DFT results

RhMnCuO₄ (Imma)
functional: r²SCAN+rVV10
volume: 10.4 Å³ per atom

Ni10O9(OH)2 (P-3m1)
functional: the RPA on the spins' coupling (on r²SCAN+U's orbitals)
lead of parallel spins by the RPA: -101 meV per magnetic atom

Os2TaAl (Fm-3m)
functional: DFT (r2SCAN)
net moment: 0.00 μB per atom

TlBaF5 (Pmn21)
functional: hybrid DFT (HSE06)
calculated band gap: 4.38 eV

GaCoBaN₂ (R3̄m)
functional: DFT (r2SCAN)
net moment: 0.16 μB per atom

Fr2KSb (P63/mmc)
functional: AFQMC on the volume (with the RPA's size correction)
bulk modulus by AFQMC: 12 GPa
volume by AFQMC: 50.75 Å³ per atom
correction by AFQMC to the volume: -1.2 %

Ti4Mn6GeSi (P-3m1)
functional: DFT (r2SCAN)
volume: 13.8 Å³ per atom

RhYH₆ (R3̄m)
functional: DFT (r2SCAN)
calculated least direct gap: 1.70 eV

Co₃F₁₀ (P2₁)
functional: r²SCAN+U
calculated band gap: 1.20 eV

TlMnAs (P4/nmm)
functional: DFT (r2SCAN)
magnetisation μ0M in r2SCAN: 0.00 T

Ag₃KTe₂ (C2/m)
functional: r²SCAN+rVV10
volume: 27.1 Å³ per atom
experiment: volume 27.66 Å³/atom (diffraction)

RaTi2Sb2 (I4/mmm), double counting: fixed, bands: pbesol, kelvin: 600
functional: PBEsol+DMFT at 600 K with a fixed double counting
magnetic ions' share of the states at the poorer edge of the gap by DMFT, taken as 0 if there is no gap or a wide band sets it: 0.00 %

ScLiO₂ (I4₁/amd)
functional: DFT (r2SCAN)
volume: 10.1 Å³ per atom

Th₂MnCN₂ (Immm)
functional: DFT (r2SCAN)
volume: 14.8 Å³ per atom

CrVF7 (P-1)
functional: r²SCAN+U+rVV10
energy of formation: -3.00 eV per atom

CrTeI (I41md)
functional: r²SCAN+rVV10
energy of formation: -0.54 eV per atom

Mg₄CN₄ (Pnma)
functional: the RPA on formation and cohesion (on r²SCAN's orbitals)
cohesive energy by the RPA: 4.26 eV per atom
formation energy by the RPA: -0.74 eV per atom

Cu₄Pd₂Co₃H₅ (I4/mmm)
functional: DFT (r2SCAN)
net moment: 0.00 μB per atom

La4Cr4O11 (Pm), (121) surface
functional: r²SCAN+U
surface energy: 1.38 J/m²

Sc4As3 (Pnma), (100) surface
functional: r²SCAN+rVV10
work function: 3.50 eV

Ga₂Ge₇ (P3̄m1)
functional: DFT (r2SCAN)
energy of formation: 0.08 eV per atom

YCa₂P (I4/mmm)
functional: DFT (r2SCAN)
energy of formation: -0.73 eV per atom

LaAl3Te6 (P2)
functional: r²SCAN+rVV10
calculated least direct gap: 1.36 eV

Ga₂GeTe₃ (R3m)
functional: optB86b-vdW
density: 5.44 g/cm³
energy above competing phases: 37 meV/atom